First-principles data

r2SCAN meta-GGA predicts that BaSr2Cu3O6 [C2/m] has a ρ_calc of 5.990 g/cm³, a mean nearest-neighbour (NN) spacing of 2.122 Å, a cell length a of 9.101 Å, a cell parameter along the b axis of 5.558 Å, a c lattice constant of 6.592 Å and a β angle of the conventional unit cell of 95.01 deg. PET-OMat-S (machine-learned potential) predicts that tetragonal Cr1 Ta4 [I4/m, tetragonal] has a softest optical mode frequency at q = 0 (negative if unstable) of 97.89 cm⁻¹. MACE-MPA-0 (machine-learned potential) gives rhombohedral Al2 Ga1 In2 N5 [R-3m, rhombohedral] a shear modulus (VRH average) of 107.6 GPa, a Young's modulus (Voigt–Reuss–Hill average) of 275.1 GPa, a stiffness matrix element C11 of 376.1 GPa, a stiffness matrix element C12 of 154.8 GPa, a stiffness matrix element C13 of 96.48 GPa and a stiffness matrix element C33 of 415.5 GPa. optPBE-vdW gives cubic Mg1 O8 Y4 Zn1 [F-43m, cubic] a mh* (harmonic average over directions) of 1.226 m_e, a shear modulus (VRH average) of 62.04 GPa, a Young's modulus (Voigt–Reuss–Hill average) of 158.2 GPa, an ω_max(Γ) of the simulation cell of 537.1 cm⁻¹, a Hill-averaged Poisson ratio of 0.275 and a longitudinal wave velocity of the polycrystalline aggregate of 6.555 km/s. As measured, NbCo2Al (Fm-3m) has a = 5.935 Å. r2SCAN meta-GGA predicts that Heusler NbCo2Al [Fm-3m] has a cell length a of 5.935 Å, a ρ_calc of 7.553 g/cm³, a mean nearest-neighbour (NN) spacing of 2.570 Å, a min. Al–1NN distance of 2.570 Å and a longest Al–X distance (X = first-shell neighbor) of 2.570 Å. PET-OMat-S (machine-learned potential) gives hexagonal In1 Ni3 Sn2 [P6/mmm, hexagonal] a softest optical mode frequency at q = 0 (negative if unstable) of 80.41 cm⁻¹. SevenNet-0 (machine-learned potential) predicts that Rb3YCl6 [R-3] has a formation enthalpy of -2.22 eV per atom. WC predicts that AlPO2S2 [P1] has a mh* (harmonic average over directions) of 1.155 m_e. DFT-LDA predicts that Au2WS4 [I-42m] has a mh* (harmonic average over directions) of 0.599 m_e, a shear modulus (VRH average) of 24.67 GPa, a Young's modulus (Voigt–Reuss–Hill average) of 61.90 GPa, a stiffness matrix element C11 of 138.5 GPa and a stiffness matrix element C12 of 28.82 GPa. DFT (PBEsol) gives rhombohedral Cd4 Pb1 Te5 [R3m, rhombohedral] (remark: without LO-TO splitting) a highest-frequency Γ mode without LO–TO splitting of 154 cm⁻¹. HSE06 hybrid DFT predicts that Y2Ir2In [Immm] (-3% biaxial strain in the (100) plane) has a N(E) within ~0.2 eV of EF of 0.471 states/eV per atom, an E(ε) − E(0) of 21.97 meV atom⁻¹ and an average in-plane normal stress (+ tensile, − compressive) of -5.778 GPa. DFT (PBEsol) gives NbV2N [C2/m] (remark: without LO-TO splitting) a highest-frequency Γ mode without LO–TO splitting of 720 cm⁻¹. r2SCAN meta-GGA gives monoclinic As1 Ga2 In2 P2 Sb1 [P2, monoclinic] (under an applied pressure of 2 GPa) a longest As–X distance (X = first-shell neighbor) of 2.599 Å and a (V − V0)/V0 of -2.874 %. DFT (PBEsol) predicts that triclinic Cd1 K1 Na1 S2 Se2 Si1 [P1, triclinic] (remark: without LO-TO splitting) has a highest-frequency Γ mode without LO–TO splitting of 525 cm⁻¹. DFT (PBEsol) gives Fe7Co [Im-3m] (remark: without LO-TO splitting) a highest-frequency Γ mode without LO–TO splitting of 335 cm⁻¹. Experimentally, NiSi2 (Fm-3m) has a formation enthalpy of -86.5 kJ/mol (298 K). DFT (PBEsol) gives CaF2-type nickel disilicide a formation enthalpy of -0.45 eV per atom. PET-OMAD-S (machine-learned potential) gives cubic Ga1 Hf3 [Pm-3n, cubic] a volume of 19.6 Å³ per atom. PET-OMat-S (machine-learned potential) predicts that rhombohedral C5 Mo1 Si3 Ta1 [R3m, rhombohedral] has a softest optical mode frequency at q = 0 (negative if unstable) of 56.81 cm⁻¹. r2SCAN meta-GGA predicts that rhombohedral Cd1 F6 Pt1 [R-3, rhombohedral] has a softest optical mode frequency at q = 0 (negative if unstable) of 118.7 cm⁻¹. HSE06 hybrid DFT predicts that orthorhombic Ag1 Au3 P2 Sb2 Sr4 [Imm2, orthorhombic] has a computed Eg of 0.00 eV. r2SCAN meta-GGA gives tetragonal Rh1 Ti2 [I4/mmm, tetragonal] (-0.5% (100) biaxial strain) a volume of 15.1 Å³ per atom. r2SCAN meta-GGA gives Mg5SSe4 [I4/mmm] a computed Eg of 2.64 eV. RPA@r²SCAN gives tetragonal K1 Se2 Tl1 [I4/mcm, tetragonal] a formation enthalpy of -0.77 eV per atom. DFT (PBEsol) predicts that tetragonal Al1 As1 Ni6 [P4/mmm, tetragonal] has a bulk modulus K of 211 GPa. PBEsol+U predicts that CdCu3O4 [R3m] has a computed Eg of 0.00 eV. HSE06 hybrid DFT gives cubic Ru3 Si1 [Fm-3m, cubic] a magnetic moment per atom of 0.97 μB per atom. Experimentally, Sb2Se3 (Pnma) has a volume of 27.09 Å³/atom (diffraction). LAK gives monoclinic Sb2Se3 (antimony selenide) [P2_1/m, monoclinic] a volume of 32.1 Å³ per atom. HSE06 hybrid DFT predicts that rhombohedral Cl6 Li2 Rb1 Y1 [R-3, rhombohedral] has a volume of 29.7 Å³ per atom. DFT-LDA gives Ag2BiGaSe4 [I-4] a formation enthalpy of -0.22 eV per atom. r2SCAN meta-GGA predicts that trigonal C2 Hf1 N2 Ta3 [P3m1, trigonal] has an electrical resistivity at 300 K of 59.6 μΩ cm. PBEsol+DMFT gives orthorhombic Au1 In1 Ni1 [Imma, orthorhombic] (+1% [010] uniaxial strain) a computed Eg of 0.00 eV. PET-MAD-S 1.6 (machine-learned potential) predicts that tetragonal Se1 Te7 Zn8 [P-42m, tetragonal] has a bulk modulus K of 48 GPa.